With GGA-PBEsol, we obtain for a tetragonal zinc(II) fluoride(001) slab (6.3 Å slab) an ionisation energy of 8.0 eV.

With GGA-PBE, we obtain for the (010) surface of In2Te2S (Cm) (4.3 Å film) an ionisation energy of 5.4 eV.

Calculations on a 2D sheet of Bi4InSbTe9 (Cm) (layer count 2) with PBE+D3(BJ) (remark: doubtful) yield an ionisation energy of 5.1 eV.

With r²SCAN, we obtain for a Sc4AlN5(110) slab (I4/mmm) (4.4 Å slab) an ionisation energy of 3.5 eV.

With r²SCAN, we obtain for a gallium orthoniobate(010) slab (Cmmm) (6.7 Å slab) an ionisation energy of 7.6 eV.

Calculations on a SrCd2As2(10-11) slab (P-3m1) (10.2 Å slab) with GGA-PBEsol yield an ionisation energy of 3.9 eV.

Calculations on a Si2GeSn(11-20) slab (R3m) (H-terminated 6.1 Å slab) with GGA-PBE yield an ionisation energy of 4.8 eV.

When Sn3N4 (Fd-3m) is measured, the ionisation energy is 5.9 eV (film). With GGA-PBEsol, we obtain for the (0001) surface of beta-Sn3N4 (P63/m) (8.6 Å film) an ionisation energy of 5.8 eV.

Calculations on the (110) surface of GeSe2 (I-42d) (10.7 Å film) with LDA yield an ionisation energy of 6.3 eV.

Experimentally, KCl (Fm-3m) has an ionisation energy of 8.72 eV (photoelectric threshold). Calculations on a muriate of potash(110) slab (6.8 Å slab) with r²SCAN yield an ionisation energy of 5.9 eV.

Calculations on the (010) surface of Ge2NPO (Cc) (9.3 Å film) with AM05 yield an ionisation energy of 5.5 eV.

Calculations on a sheet of HfSSe (P21/m) (1 layer) with LDA yield an ionisation energy of 5.9 eV.

Calculations on a NbVO5(100) slab (Pmn21) (3.7 Å slab) with r²SCAN yield an ionisation energy of 7.4 eV.

With r2SCAN+D4, we obtain for a 2D sheet of InTeI (P21/c) (layer count 2) an ionisation energy of 6.4 eV.

Calculations on the (11-20) surface of Li4SSe (R-3m) (10.4 Å film) with LDA yield an ionisation energy of 5.5 eV.

With GGA-PBEsol, we obtain for a 3C-carborundum(110) slab (H-terminated 10.8 Å slab) an ionisation energy of 5.1 eV.